- (110)-oriented rock-salt TaC surface, 9.5 Å thick film: DFT (PBE) density of states within about 0.2 eV of the Fermi level 0.379 states/eV per atom
- Na2Li2Ba3SrH12 in P-4m2, neutral Li vacancy, 40-atom cell, from the pure elements: DFT (PBE) defect formation energy 3.6 eV
- (11-20)-oriented CSi3 surface in P3m1, No. 156, 6.7 Å thick film: DFT (PBEsol) electron affinity 4.6 eV
- B2Te5 in I4/m, (100) surface, 12.0 Å film: DFT (PBE) mean distance to the nearest neighbour 2.367 Å, distance between the film's outermost nuclei 10.21 Å, shortest distance between two atoms 2.252 Å
- Fe2W in P63/mmc, No. 194, Mn atom occupying a Fe lattice site (site 1 of 2), 12.5% Mn doping: DFT (PBE) (remark: doubtful) density of states within about 0.4 eV of the Fermi level 1.117 states/eV per atom, spin polarisation near the Fermi level 1.58 %, net spin moment of the cell 3.636 μB, largest spin moment on one atom 1.433 μB
- CsCaI2Br in Pmmm, No. 47, neutral Br antisite on the I site, 30-atom host supercell, chemical potentials taken from the elemental phases: PET-OMAD-S (machine-learned potential) defect formation energy -0.5 eV
- MgZn5S6 in P3m1, No. 156, P atom occupying a S lattice site (site 4 of 6), 1/18 substitution: DFT (PBE) lattice constant a 3.869 Å, lattice constant c 19.19 Å, mean distance from the doped site to its 4 nearest neighbours 2.446 Å, change in volume per atom 0.468 %
- corundum-type Ti2O3 in R-3c, No. 167: RPBE (remark: doubtful) density of states within about 0.4 eV of the Fermi level 0.501 states/eV per atom
- 1T-HfS2 in P-3m1, No. 164, two-dimensional (2D) nanosheet, 4-layer: DFT-LDA electron affinity 5.5 eV
- Pt2CdSn in P-6m2, No. 187: DFT-LDA elastic constant C13 118.2 GPa, elastic constant C33 280.1 GPa, elastic constant C44 67.48 GPa, Poisson's ratio (Hill average) 0.421
- Mg3ZnO4 in P3m1, (11-20) surface, 6.6 Å film: r2SCAN+D4 electron affinity 2.9 eV
- Nb2CN in P-6m2, No. 187: PET-OMAD-S (machine-learned potential) volume 11 Å³ per atom
- ordered Si0.5Ge0.5 in P3m1, No. 156, neutral Ge antisite on the Si site (site 4 of 4), simulation box of 32 atoms: DFT-LDA calculated gap between filled and empty levels 0.129 eV
- Ba2CoCuO6 in P-3m1, No. 164: SevenNet-0 (machine-learned potential) volume 14 Å³ per atom
- rhombohedral BiFeO3 in R3c, No. 161, Co atom occupying a Fe lattice site, 1/6 substitution: DFT (PBE) lattice constant a 5.608 Å, lattice constant c 13.96 Å, mean distance from the doped site to its 6 nearest neighbours 2.058 Å, change in volume per atom -0.738 %
- 6H-perovskite LiBa3Ru2O9: HSE06 hybrid DFT (remark: not the ground state) largest spin moment on one atom 1.279 μB
- rutile SnO2, In atom occupying a Sn lattice site, doped at 1 in 8, biaxially strained by +3% in the (001) plane: DFT-LDA (remark: doubtful) lattice constant c 3.131 Å
- (11-20)-oriented MgSnN2 surface in P3m1, No. 156, 3.4 Å thick film: LAK electron affinity 4.2 eV
- InI, (010) surface slab, about 12 Å thick, with sodium in place of the outermost indium: DFT (PBEsol) calculated band gap 1.4 eV
- (110)-oriented zinc-blende AlN surface, 15.6 Å thick film: PBE0@PBE calculated smallest direct gap 4.882 eV [experimental value: AlN (F-43m): smallest direct gap 5.93 eV (film, spectroscopic ellipsometry)]
- (100)-oriented ordered Ga0.8Al0.2P surface in Imm2, No. 44, 7.8 Å thick film: r2SCAN+D3(BJ) electron affinity 4.1 eV
- TaSiC2 in R3m: DFT (PBE) density of states within about 0.4 eV of the Fermi level 0.346 states/eV per atom
- LiInO2 in I41/amd, No. 141, Ti atom occupying an In lattice site, 25% Ti doping: RPBE+U calculated widest gap near the Fermi level 2.113 eV, calculated gap between filled and empty levels 0.072 eV [experimental value: LiInO2 (I41/amd): optical gap 4.0 eV (from a Tauc plot, at an unstated temperature, by diffuse reflectance, on a powder)]
- ordered WS1.5Se0.5 in Cm, No. 8, two-dimensional (2D) nanosheet, layer number N = 1: PBE+D3(BJ) (remark: doubtful) electron affinity 3.9 eV